Simulation summary

[DFT-PBE] ordered Mg0.125Zn0.875O in Pm, no. 6, uniaxial [001] strain of -1.5%: direction-averaged hole mass m_h (harmonic mean) = 0.557 m_e, strain energy E_s = 1.007 meV/atom, tension-positive uniaxial stress = -1.742 GPa
[DFT (LDA)] ordered InP0.25As0.25Sb0.5 in Ama2, no. 40: cell volume per atom = 30 A^3/atom
[MACE-MPA-0 (machine-learned potential)] SnTi2Pb3O9 in Pm, no. 6: cell volume per atom = 15 A^3/atom
[DFT-r2SCAN] In4N3Sb in P3m1, at 2 GPa: average DOS within approximately ±0.2 eV of the Fermi level = 0.206 states/eV per atom
[DFT-r2SCAN] SnGe5 in Imm2, no. 44, (100) plane strained biaxially by +2.4%: average DOS within approximately ±0.2 eV of the Fermi level = 0.029 states/eV per atom
[WC] CuAgS in Cmcm, no. 63, (001)-plane biaxial strain: +3%, cell clamped out of plane: calculated direct band gap = 0.302 eV; vs measured: unstrained CuAgS (room-temperature orthorhombic (beta), Cmc21): band gap = 0.9 eV (optical diffuse reflectance)
[DFT-PBE] BiAgRb2Cl6 in P4/mmm, no. 123: cell volume per atom = 33 A^3/atom
[DFT-PBEsol] Zr2Pb4Sb2O13 in Imm2, no. 44, at p = 6 GPa: calculated band gap = 1.5 eV
[GFN1-xTB (tight binding)] willemite-II Si3N4 in I-43d, +1.6% uniaxial strain along [001]: calculated direct band gap = 4.796 eV; vs measured: unstrained Si3N4 (cubic spinel, Fd-3m): band gap = 4.8 eV (powder, soft X-ray absorption and emission spectroscopy)
[MACE-MPA-0 (machine-learned potential)] ZrC in P63mc, no. 186, initialized in form 1 of P63mc: formation enthalpy = -0.3 eV per atom; vs measured: ZrC (B1, Fm-3m): formation enthalpy = -196.6 kJ/mol (298 K)
[MACE-MPA-0+D3(BJ) (machine-learned potential)] La5YO9 in P3m1, +1.2% biaxial strain in the (0001) plane: strain energy E_s = 2.832 meV/atom, average in-plane stress (σ_xx + σ_yy)/2 (tensile > 0) = 2.390 GPa
[PBE+D3(BJ)] t-HfO2: calculated band gap = 4.7 eV; vs measured: HfO2 (phase not stated): band gap = 6.0 eV
[GFN1-xTB (tight binding)] Ga5SbAs6 in Pmm2, no. 25: cell volume per atom = 25 A^3/atom
[DFT-r2SCAN] Cd2PbSeTe2 in Cm, no. 8: direction-averaged hole mass m_h (harmonic mean) = 0.624 m_e
[DFT-r2SCAN] NbV3C4 in Cmmm, no. 65, in the Ta3NbC4 lattice: average DOS within approximately ±0.2 eV of the Fermi level = 0.617 states/eV per atom
[SCAN] PbAl2HfO6 in Imm2 (remark: doubtful: it includes the strain energy of another functional's geometry): formation enthalpy = -2.9 eV per atom